First-principles data

We ran HSE06 hybrid DFT on HfAgCuIn (F-43m) (remark: doubtful: it includes the strain energy of another functional's geometry) and found that its heat of formation is -0.10 eV per atom. When LuTaC2 (R-3m) is calculated with DFT-LDA, the heat of formation is -0.68 eV per atom. When Nb5Pt (Cmmm) is calculated with DFT-LDA (remark: doubtful: it includes the strain energy of another functional's geometry), the heat of formation is -0.24 eV per atom. We ran HSE06 hybrid DFT on NbW2MoB4 (Amm2) and found that its heat of formation is -0.57 eV per atom. We ran r2SCAN meta-GGA on NaLi2PBr6 (R-3) and found that its heat of formation is -1.25 eV per atom. We ran DFT-LDA on YIn3O6 (R3) (remark: doubtful: it includes the strain energy of another functional's geometry) and found that its heat of formation is -2.37 eV per atom. We ran optB88-vdW on BaSr2CaSe3S (Pm) and found that its heat of formation is -2.35 eV per atom. We ran PET-OMat-S (machine-learned potential) on CsRbZn2As2 (P-3m1) and found that its heat of formation is -0.44 eV per atom. When VPtS3Te (P3m1) is calculated with r2SCAN+rVV10, the heat of formation is -0.65 eV per atom. When Pb2CaS3 (P-3m1) is calculated with PET-OMat-S (machine-learned potential), the heat of formation is -1.07 eV per atom. When Sc2Si (P6_3/mmc) is calculated with DFT (PBEsol), the heat of formation is -0.63 eV per atom. We ran DFT (PBEsol) on BaCa3S4 (P4/mmm) and found that its heat of formation is -2.13 eV per atom. When SrAlGaPo4 (I222) is calculated with DFT (PBEsol), the heat of formation is -0.52 eV per atom. When HfZrZn2 (P4mm) is calculated with optB88-vdW, the heat of formation is -0.16 eV per atom. We ran MACE-MPA-0 (machine-learned potential) on Mg2Y (P6/mmm) and found that its heat of formation is -0.08 eV per atom. In experiments on Mg2Y (P63/mmc), the formation enthalpy is -36.01 kJ/mol (calorimetry). When AuPd3In2 (Amm2) is calculated with r2SCAN+SOC, the heat of formation is -0.48 eV per atom. We ran HSE06 hybrid DFT on LaAuMn2 (R3m) (remark: not the ground state) and found that its heat of formation is -0.25 eV per atom. When SnP (R3m) is calculated with r2SCAN+D3(BJ), the heat of formation is 0.03 eV per atom. When In8N5P3 (P3m1) is calculated with PET-OMat-S (machine-learned potential), the heat of formation is 0.07 eV per atom. When Na2Cu2SnTe4 (C2/m) is calculated with BEEF-vdW, the heat of formation is -0.39 eV per atom. When MgZrPd2 (Fm-3m) is calculated with SevenNet-0 (machine-learned potential), the heat of formation is -0.68 eV per atom. When ZrGe (F-43m) is calculated with r2SCAN meta-GGA, the heat of formation is 0.11 eV per atom. When SrAg2P4 (I4/mmm) is calculated with DFT-LDA (remark: doubtful: it includes the strain energy of another functional's geometry), the heat of formation is -0.23 eV per atom. We ran PET-OMAD-S (machine-learned potential) on MoRu3Al2 (P4/mmm) and found that its heat of formation is -0.46 eV per atom.